First-principles data

Within r2SCAN meta-GGA, CsLaGe [Pnma, no. 62] is found to have a cell volume per atom of 36.7 A^3/atom.
Within r²SCAN+U, manganese trifluoride (MnF3) [I4_1/a, no. 88] is found to have a rigidity modulus of 27 GPa and a Young's modulus of elasticity of 68 GPa.
Within r2SCAN meta-GGA, Gd2Ni2O5 [P2_1/m, no. 11] is found to have a calculated direct band gap of 1.39 eV.
KSbTeSe [P21/c] was studied in vdW-DF-cx, where its magnetic moment per atom equals 0.00 μ_B/atom.
Within r2SCAN meta-GGA, the (210) surface plane of MoFeSi [Pnma, no. 62] is found to have a work function of 4.77 eV.
MgW3O8 [P2/m, no. 10] was studied in r²SCAN+U, where its crystal density equals 8.57 g cm⁻³ and its energy above the convex hull of competing phases equals 14 meV/atom.
YIn4N5 [Cmc21] was studied in r2SCAN meta-GGA, where its magnetic moment per atom equals 0.00 μ_B/atom.
Within HSE06+D3, Cu5Se3 [P42/mnm] is found to have a calculated band-gap energy of 0.00 eV.
Within r²SCAN+rVV10, AgGaSn2Bi4 [R3m, no. 160] is found to have a crystal density of 8.55 g cm⁻³, an energy above the convex hull of competing phases of 80 meV/atom, a cohesive energy of 2.84 eV/atom and a density of states at the Fermi energy of 0.23 per eV per atom.
BaZrO2 [P4mm] was studied in r2SCAN meta-GGA, where its maximum magnetic moment on an individual atom equals 0.12 μB, its volume magnetization μ0M equals 0.00 T and its magnitude of the spin polarisation P at the Fermi energy equals 6 %.
Sc2Rh5AlB2 [P4/mbm] was studied in r2SCAN meta-GGA, where its rigidity modulus equals 109 GPa and its Young's modulus of elasticity equals 278 GPa.
zinc(II) oxide (ZnO) [P4_2/mnm, no. 136] was studied in r²SCAN+rVV10, where its E_form equals -1.63 eV/atom. Experimentally, ZnO (P63mc) has a formation enthalpy of -348.28 kJ/mol (298.15 K).
Within r2SCAN meta-GGA, tetraboron carbide (B4C) [Cm, no. 8] is found to have a calculated direct band gap of 3.51 eV. In experiments on B4C (icosahedral, R-3m), the band gap is 2.0 eV.
Within r2SCAN meta-GGA, PbY2ZrO6 [R3, no. 146] is found to have a cell volume per atom of 14.6 A^3/atom.
YScF6 [Fm-3m, no. 225] was studied in r2SCAN meta-GGA, where its magnetic moment per atom equals 0.00 μ_B/atom.
Within r²SCAN+rVV10, ZnGaAlSe4 [I-4, no. 82] is found to have a magnetic moment per atom of 0.00 μ_B/atom.
chromium phosphorus tetrasulfide (CrPS4) [C2/m, no. 12] was studied in r²SCAN+rVV10, where its maximum magnetic moment on an individual atom equals 2.72 μB, its volume magnetization μ0M equals 0.00 T and its E(lowest non-FM order) − E(FM) equals -1 meV per magnetic atom. As measured, it has an ordered moment of 2.8 μB (for Cr, give or take 0.1, at 3 K, by neutron diffraction, on a powder).
Within r2SCAN meta-GGA, NiAlSb [F-43m] is found to have a rigidity modulus of 50 GPa and a Young's modulus of elasticity of 131 GPa.
Within r2SCAN meta-GGA, Cu2MoO6 [P-1, no. 2] is found to have a calculated band-gap energy of 0.85 eV.
Within r2SCAN meta-GGA, α-ThSi2-type lanthanum disilicide [I4_1/amd, no. 141] is found to have a magnetic moment per atom of 0.00 μ_B/atom.
The (100) surface plane of MnPdGa4 [I4/mmm, no. 139] was studied in r2SCAN meta-GGA, where its work function equals 3.92 eV.
Cu2FeF6 [C2/c] was studied in r²SCAN+U, where its crystal density equals 4.72 g cm⁻³ and its energy above the convex hull of competing phases equals 63 meV/atom.
In3Ti2S8 [Imm2] was studied in r2SCAN meta-GGA, where its rigidity modulus equals 27 GPa and its Young's modulus of elasticity equals 69 GPa.
The (151) surface plane of ScNi2Pd4 [Cmmm, no. 65] was studied in DFT (PBEsol), where its surface energy γ equals 1.93 J m-2.
PrVO4 [I41/amd] was studied in HSE06 hybrid DFT, where its Young's modulus E from the HSE06 hybrid functional equals 113 GPa, its G_HSE06 equals 42 GPa and its B equals 121 GPa.
Within r²SCAN+rVV10, ScMnInBi3 [P2, no. 3] is found to have an E_form of -0.17 eV/atom.
Within r²SCAN+U, MoAsO4 [Cc] is found to have a cell volume per atom of 11.3 A^3/atom.
Mn9Fe [C2/m] was studied in r2SCAN meta-GGA, where its crystal density equals 6.49 g cm⁻³, its energy above the convex hull of competing phases equals 18 meV/atom, its cohesive energy equals 3.35 eV/atom and its density of states at the Fermi energy equals 0.61 per eV per atom.
Within r2SCAN meta-GGA, Ca3SbP [R3c, no. 161] is found to have a cell volume per atom of 31.5 A^3/atom.
Cs2Ba2Te3 [I4/mmm, no. 139] was studied in HSE06 hybrid DFT, where its calculated direct band gap equals 1.88 eV and its calculated electronic band gap Eg with SOC included equals 1.75 eV.
Within r2SCAN meta-GGA, Bi4TeS5 [P2_1/m, no. 11] is found to have a cell volume per atom of 28.9 A^3/atom.
CaCr2Te4 [Fd-3m, no. 227] was studied in r²SCAN+rVV10, where its crystal density equals 5.10 g cm⁻³, its energy above the convex hull of competing phases equals 169 meV/atom and its cohesive energy equals 3.52 eV/atom.